Simulation summary

With PBEsol, we obtain for rhombohedral Ga2InB2P5 (R3m, #160) (at 1.5 GPa) (remark: doubtful: the gap is so narrow that the bands may be crossed or inverted) a theoretical band gap of 0.08 eV.
With PBEsol, we obtain for monoclinic TlKRb2I4 (P2/m, #10) (-2.4% uniaxial strain along [100]) a volume of 44.8 Å³ per atom.
Calculations on Ge3S3SeTe2 (P31m) (on the lattice of Hf3S3SeTe2) with rVV10 yield a density of states within about 0.2 eV of the Fermi level of 0.734 states/eV per atom.
With HSE06, we obtain for trigonal SnCaSeO6 (P312, #149) a volume of 12.6 Å³ per atom.
With PET-OMat-S (machine-learned potential), we obtain for Zn2SiO4-III (+0.5% biaxial strain in the (010) plane) a volume of 13.0 Å³ per atom. When unstrained Zn2SiO4 (R-3) is measured, the volume is 12.52 Å³/atom (diffraction).
With HSE06, we obtain for tetragonal ZnMgSSe (P-4m2, #115) (+3% biaxial strain in the (001) plane, other dimensions held) a theoretical smallest direct gap of 2.990 eV.
With DD-r²SCANH, we obtain for orthorhombic CsPbBr3 (Pnma) a theoretical band gap of 4.78 eV.
Calculations on Li2Tl2STe3 (C2) with r²SCAN+D3(BJ)-ATM yield a hole mass (harmonic mean over directions) of 0.290 m_e.
With PBEsol, we obtain for Ca3MgPSbI2 (Pm) (on the lattice of Ca3MgPAsI2) (remark: doubtful) a static dielectric constant of 13.0.
Calculations on tetragonal GaAg8 (I4/mmm, #139) with LDA yield a volume of 16.0 Å³ per atom.
With PBEsol+DMFT, we obtain for orthorhombic Ni2HfSi2 (Fmmm, #69) a theoretical band gap of 0.00 eV.
With r²SCAN, we obtain for Pb2CdSeTe2 (Imm2) a density of 7.748 g/cm³, a mean distance to the nearest neighbour of 3.052 Å, a lattice constant a of 4.413 Å, a lattice constant b of 6.314 Å, a lattice constant c of 13.25 Å and a mean distance from the Cd site to its 6 nearest neighbours of 3.039 Å.
Calculations on MgZn2F6 (P-31m) with mTASK yield a hole mass (harmonic mean over directions) of 2.526 m_e.
With r²SCAN, we obtain for trigonal Zn3Ca2 (P-3m1, #164) (remark: doubtful) a Drude plasma energy (along c) of 4.125 eV.
Calculations on tetragonal BiYO2I2 (P4mm, #99) (+3% biaxial strain in the (001) plane) with GW (G₀W₀@r²SCAN) yield a theoretical smallest direct gap of 3.318 eV.
Calculations on rhombohedral YSc3O6 (R-3, #148) with r²SCAN yield a static dielectric constant of 17.0.
With HSE06, we obtain for KCd2InSe4 (I-42m) (+2% biaxial strain in the (001) plane) (remark: doubtful: it relaxed to a cell whose proportions differ from the given one's by over 8%) a volume of 31.5 Å³ per atom.
Calculations on triclinic Mo2WVS6Se2 (P1, #1) with r²SCAN+D3(BJ) yield a theoretical band gap of 0.00 eV.
Calculations on rhombohedral PdTi2N (R3m, #160) with PBEsol yield a volume of 12.4 Å³ per atom.
Calculations on B2 CuPd (Pm-3m, #221) with r²SCAN yield a formation energy of -0.13 eV per atom. Experiment gives it a formation enthalpy of -25.3 kJ/mol.
Calculations on monoclinic CdZnSr4As4 (Cm, #8) (on the lattice of Ca4ZnCdAs4) with PBEsol (remark: doubtful) yield a mean electronic relative permittivity of 10.96 and a long-wavelength refractive index (mean over directions) of 3.311.
Calculations on trigonal SnGe3C2 (P3m1, #156) (+0.8% biaxial strain in the (0001) plane) with OFR2 yield a density of states within about 0.2 eV of the Fermi level of 0.112 states/eV per atom, an energy relative to the unstrained cell of 0.954 meV/atom and a mean in-plane stress, positive in tension of 1.704 GPa.
With r²SCAN, we obtain for tetragonal Ni5GeGa (P4/mmm, #123) a density of 8.616 g/cm³, a mean distance to the nearest neighbour of 2.403 Å, a lattice constant a of 3.611 Å, a lattice constant c of 6.442 Å and a mean distance from the Ga site to its 8 nearest neighbours of 2.381 Å.
Calculations on rhombohedral BiRbK2F6 (R3, #146) (+3% biaxial strain in the (11-20) plane) with r²SCAN yield a volume of 21.2 Å³ per atom.